{"compound": "4H-ZnS", "space_group": "#186", "system": "under an applied pressure of 2.5 GPa", "method": "LDA", "volume [Å^3/atom]": 18, "experimental value": "ZnS (4-layer polytype, P63mc) at ambient pressure: volume = 19.81 Å³/atom (diffraction)"}